{"compound": "monoclinic AgZnInSe3", "space_group": "Cm", "system": "Hg atom occupying an In lattice site, 1 in 6", "method": "hybrid DFT (HSE06)", "theoretical widest gap near the Fermi level [eV]": 0.854, "theoretical gap between filled and empty levels [eV]": 0.000}
{"compound": "tetragonal Ag3CuIn4Te8", "space_group": "P-4", "system": "Tl atom occupying an In lattice site (site 2 of 3), 1 in 8", "method": "DFT (r2SCAN)", "theoretical widest gap near the Fermi level [eV]": 0.281, "theoretical gap between filled and empty levels [eV]": 0.281}
{"compound": "monoclinic wolframite ScNbO4", "system": "vanadium atom occupying a Sc lattice site, 1 in 4", "method": "r²SCAN+D3(BJ)", "remark": "doubtful", "theoretical widest gap near the Fermi level [eV]": 2.051, "experiment": "undoped ScNbO4 (monoclinic wolframite-type, P2/c): band gap = 4.8 eV (powder, UV-vis diffuse reflectance)"}
{"compound": "monoclinic In5Al3N8", "space_group": "Pm", "system": "neutral In vacancy (site 2 of 4), 32-atom cell", "method": "DFT (r2SCAN)", "theoretical widest gap near the Fermi level [eV]": 0.372, "theoretical gap between filled and empty levels [eV]": 0.372}
{"compound": "monoclinic SnS", "space_group": "P2_1/m", "system": "Te atom occupying a S lattice site, 1 in 16", "method": "optB86b-vdW", "theoretical widest gap near the Fermi level [eV]": 0.331, "theoretical gap between filled and empty levels [eV]": 0.331, "experiment": "undoped SnS (orthorhombic, Pnma): band gap = 1.09 eV (300 K, direct)"}
{"compound": "orthorhombic CsNaHgS2", "space_group": "Cmme", "system": "Cd atom occupying a Hg lattice site, 1 in 6", "method": "HISS", "theoretical widest gap near the Fermi level [eV]": 3.906, "theoretical gap between filled and empty levels [eV]": 3.906}
{"compound": "famatinite-type InGa3P4", "space_group": "I-42m", "system": "neutral P-on-Ga antisite defect (site 1 of 2), 32-atom cell", "method": "hybrid DFT (HSE06)", "theoretical widest gap near the Fermi level [eV]": 0.699, "theoretical gap between filled and empty levels [eV]": 0.000, "net spin moment of the cell [μB]": 0.000, "largest spin moment on one atom [μB]": 0.000}
{"compound": "V3O7", "space_group": "Pmmn", "method": "HSE06+D3(BJ)", "remark": "doubtful", "theoretical widest gap near the Fermi level [eV]": 1.889}
{"compound": "VOF3", "system": "nanosheet", "method": "r²SCAN+D3(BJ)-ATM", "theoretical widest gap near the Fermi level [eV]": 3.882, "theoretical gap between filled and empty levels [eV]": 3.882}
{"compound": "monoclinic Cd3ZnSSe3", "space_group": "Pm", "system": "In atom occupying a Cd lattice site (site 1 of 3), 1 in 12", "method": "r²SCAN+D4", "theoretical widest gap near the Fermi level [eV]": 1.042, "theoretical gap between filled and empty levels [eV]": 0.000}
{"compound": "rhombohedral TeO3", "space_group": "R-3c", "system": "Al atom occupying a Te lattice site, 1 in 8", "method": "DFT (PBEsol)", "theoretical widest gap near the Fermi level [eV]": 1.239, "theoretical gap between filled and empty levels [eV]": 0.000, "experiment": "undoped TeO3 (VF3-type rhombohedral (phase I, beta-TeO3), R-3c): band gap = 3.25 eV (powder)"}
{"compound": "tetragonal MgCdSe2", "space_group": "P-4m2", "method": "DD-r²SCANH", "theoretical widest gap near the Fermi level [eV]": 3.135, "theoretical gap between filled and empty levels [eV]": 3.135}